tetragonal Co3 Ge2 Nb1 (space group P4/mmm)
functional: r2SCAN
remark: doubtful: it includes the strain energy of another functional's geometry
formation energy: -0.03 eV atom⁻¹

trigonal Mo2 S2 Se2 Te2 W1 (space group P3m1)
functional: r2SCAN
calculated bandgap: 0.00 eV

monoclinic Sb3 Sc1 Se4 Te2 (space group Cm), -1% uniaxial strain along [010]
functional: r2SCAN+D3(BJ)
average volume per atom: 28.8 A^3/atom

rhombohedral Ge1 O3 Sn1 (space group R3m)
functional: MACE-MPA-0 (machine-learned potential)
B_0: 90 GPa

rhombohedral Ni1 O2 Zn1 (space group R3m), spins parallel
functional: rev-vdW-DF2+U
average DOS within approximately ±0.4 eV of the Fermi level: 0.270 states/eV per atom
spin polarization near the Fermi level: -99.85 %
maximum local spin moment: 1.648 μ_B

rhombohedral F6 Sr1 V1 (space group R-3m), spins ferromagnetic
functional: optB88-vdW
maximum local spin moment: 0.904 μ_B

HfRhPdZn (space group I-4m2)
functional: r2SCAN
average volume per atom: 15.4 A^3/atom

FeCu3 (space group Cmcm)
functional: r2SCAN
magnetization M: 0.00 Bohr magnetons per atom

Cu2Co8In5Ga (space group I4/mmm)
functional: SevenNet-0 (machine-learned potential)
average volume per atom: 14.1 A^3/atom

tetragonal Al5 Ru1 Ti1 (space group P4/mmm), -3% biaxial strain in the (001) plane
functional: r2SCAN
average volume per atom: 15.4 A^3/atom

trigonal As2 Hf1 Pb2 Zr3 (space group P3m1)
functional: PBEsol
average DOS within approximately ±0.4 eV of the Fermi level: 0.632 states/eV per atom

chalcopyrite silver aluminum disulfide, at 3 GPa
functional: HSE06
average volume per atom: 20.5 A^3/atom
experiment: AgAlS2 (I-42d) at ambient pressure: volume 20.80 Å³/atom (diffraction)

Li3NpS4 (space group Fmmm)
functional: PBEsol+SOC
average DOS within approximately ±0.4 eV of the Fermi level: 0.550 states/eV per atom
maximum local spin moment: 2.116 μ_B
largest single-atom μ_orb (magnitude): 3.099 μ_B

tetragonal Pd1 Ru1 Si2 (space group P4mm)
functional: MACE-MPA-0 (machine-learned potential)
average volume per atom: 13.7 A^3/atom

tetragonal Fe6 Ga1 Ge1 (space group P4/mmm), -1.5% biaxial strain in the (001) plane
functional: r2SCAN+SOC
magnetization M: 1.79 Bohr magnetons per atom

W2MoCo3 (space group Pmm2), +2.4% biaxial strain in the (010) plane
functional: HSE06
calculated bandgap: 0.00 eV

rhombohedral Cu6 Ge1 (space group R-3m), at 2 GPa
functional: PBEsol
average DOS within approximately ±0.2 eV of the Fermi level: 0.286 states/eV per atom

cubic Co4 Fe1 Mn3 (space group Im-3m)
functional: r2SCAN
formation energy: -0.18 eV atom⁻¹

monoclinic Cr4 Mo3 (space group C2/m), +1.5% biaxial strain in the (001) plane
functional: r2SCAN
longest Mo bond length in the first coordination shell: 3.041 Å
perpendicular strain ε_⊥ along the (001) normal: -1.206 %

orthorhombic Ga1 Ge2 Ni8 (space group Immm)
functional: r2SCAN
B_0: 190 GPa

orthorhombic Ni1 Pd4 Rh1 (space group Amm2)
functional: PBEsol
average DOS within approximately ±0.2 eV of the Fermi level: 1.808 states/eV per atom
spin polarization near the Fermi level: -43.13 %
maximum local spin moment: 0.931 μ_B

CaGa2S4 (space group I4/m)
functional: HSE06
remark: doubtful
electron band mass: 0.28 m_0

monoclinic Ca3 Pb10 Sr3 (space group C2), on the lattice of Sr3Ca3Sn10
functional: HSE12s
average DOS within approximately ±0.4 eV of the Fermi level: 0.389 states/eV per atom

monoclinic Mg2 Pb2 S7 Zn3 (space group Cm)
functional: MACE-MPA-0 (machine-learned potential)
remark: without LO-TO splitting
highest-frequency Γ mode without LO–TO splitting: 325 cm^-1